Calculated properties

Ta3Si5 (space group P4/mmm, no. 123), under 10 GPa / r2SCAN / a: 3.936 angstrom / lattice constant c: 7.305 angstrom / mass per unit volume: 10.03 g cm⁻³ / nearest-neighbor distance averaged over all atoms: 2.673 angstrom / shortest Ta–neighbor distance in the first coordination shell: 2.661 angstrom / maximum first-shell bond length around tantalum: 2.783 angstrom
wurtzite AlP, uniaxial strain ∥ [1-100]: +2% / PBE / mean ε_trans: -0.483 %
Mg2SnSiN4 (space group I-4, no. 82) / HSE06@PBE / theoretical VBM–CBM gap: 3.38 eV
Y2Sc2InN5 (space group R3m, no. 160), under biaxial strain of +0.5% in the (0001) plane / PBEsol / theoretical VBM–CBM gap: 0.53 eV
La2CuAl (space group P4/mmm, no. 123) / PBE / lowest q = 0 optical phonon frequency ν_opt (minus sign if imaginary): 74.62 cm-1
Bi2ZrWO8 (space group C2, no. 5) / PBEsol / theoretical minimum direct band gap: 2.124 eV
Sn4PtSe10 (space group P-3m1, no. 164), uniaxial strain ∥ [11-20]: +3% / vdW-DF-cx / theoretical VBM–CBM gap: 0.00 eV
Pb3Si (space group P3m1, no. 156) / PBE+D3 / bulk modulus B_0: 28 GPa
Ge2Bi2Te5 (space group Cm, no. 8), under biaxial strain of -2% in the (010) plane / PET-OMAD-S (machine-learned potential) / ΔE vs. the undeformed cell: 6.405 meV/atom / mean in-plane normal stress in the tension-positive convention: -1.755 GPa
anti-Ruddlesden-Popper Ca4Sb2O (space group I4/mmm, no. 139) / PBE+D3(BJ) / V/N: 25.0 Å^3/atom [experimental value: volume = 25.53 Å³/atom (diffraction)]
Zn4As3 (space group R-3m, no. 166) / PET-OMat-S (machine-learned potential) (remark: doubtful: it relaxed to a cell whose proportions differ from the given one's by over 8%) / lowest q = 0 optical phonon frequency ν_opt (minus sign if imaginary): -62.69 cm-1
Ba2AlVSe6 (space group P4/mmm, no. 123) / PBE / net spin moment: 0.07 μB/atom
B2 NiMn, uniaxial strain ∥ [111]: -3% / revPBE / net spin moment: 2.22 μB/atom
ScAlN2 (space group P4/mmm, no. 123), under 6 GPa / PBEsol / V/N: 9.7 Å^3/atom
SnS (space group P6_3mc, no. 186) / r2SCAN+rVV10 (remark: doubtful: it relaxed to a cell whose proportions differ from the given one's by over 8%) / lowest q = 0 optical phonon frequency ν_opt (minus sign if imaginary): 38.35 cm-1
SnZn2S3 (space group P3m1, no. 156) / HSE06@PBE / theoretical VBM–CBM gap: 1.09 eV